compound, space group, method, result, observed
beryllium fluoride, Immm, HSE06, calculated minimum vertical gap between the valence and conduction bands 9.87 eV, -
La2TiVO6, R-3, r2SCAN, calculated density 6.43 g cm⁻³; ΔE vs. competing phases 7 meV atom⁻¹; E_coh 6.87 eV per atom, -
LiMgO₄Sb, Imma, "a learned potential, which relaxed it where DFT didn't", relaxed volume (MLIP only) 11.15 A^3/atom; MLIP formation energy of the MLIP-relaxed structure -2.279 eV per atom; energy above hull after MLIP-only relaxation 21 meV atom⁻¹, -
selenium, Pm3̄m, PBE, volume 22.7 A^3/atom, "Se (P21/c): volume = 29.81 Å³/atom (299 K, diffraction)"
picotpaulite (Fe₂S₃Tl), -, r2SCAN, volume 22.7 A^3/atom, volume = 22.03 Å³/atom (diffraction)
TaI3Br, P-1, r²SCAN+rVV10, volume 34.8 A^3/atom, -
SrFeSi2O6, I4/m, r²SCAN+U, calculated minimum vertical gap between the valence and conduction bands 3.64 eV, -
Th4BC3, Pm-3m, r2SCAN, calculated density 10.33 g cm⁻³; ΔE vs. competing phases 154 meV atom⁻¹; E_coh 6.89 eV per atom; DOS at the Fermi level 0.62 per eV per atom, -